| Compound | Space group | experiment | Functional | Result |
|---|---|---|---|---|
| orthorhombic RuGa2 | Fddd | - | DFT-PBE | volume 14.4 Å³ per atom |
| tetragonal RbBrCl3 | I4/mmm | - | DFT-HSE06 | calculated least direct gap 2.42 eV |
| CaNiGe2O6 | C2/c | ordered moment 2.09 μB (for Ni, 1.4 K, neutron powder diffraction) | r2SCAN+U | largest atomic moment 1.72 μB; magnetisation 0.00 T; lead of parallel spins over the best other order -3 meV per magnetic atom |
| orthorhombic AgBSeS | I2_12_12_1 | - | r2SCANh | net moment 0.00 μB per atom |
| orthorhombic EuIr5P3 | Cmcm | - | DFT-PBE | largest atomic moment 6.66 μB; magnetisation 0.00 T; size of the spin polarisation at Fermi level 0.0 %; lead of parallel spins over the best other order -7 meV per magnetic atom |
| orthorhombic LiLaEuTe3 | Cmcm | - | DFT-PBE | energy of formation -1.46 eV per atom |
| cubic Fe3As | Pm-3m | - | DFT-r2SCAN | density 7.89 g/cm³; energy above competing phases 7 meV/atom; cohesive energy 4.27 eV/atom; states at Fermi level 0.39 per eV per atom |
| tetragonal UNpSe5 | P4_2mc | - | r2SCAN+rVV10 | density 8.95 g/cm³; energy above competing phases -6 meV/atom; cohesive energy 4.89 eV/atom; states at Fermi level 0.35 per eV per atom |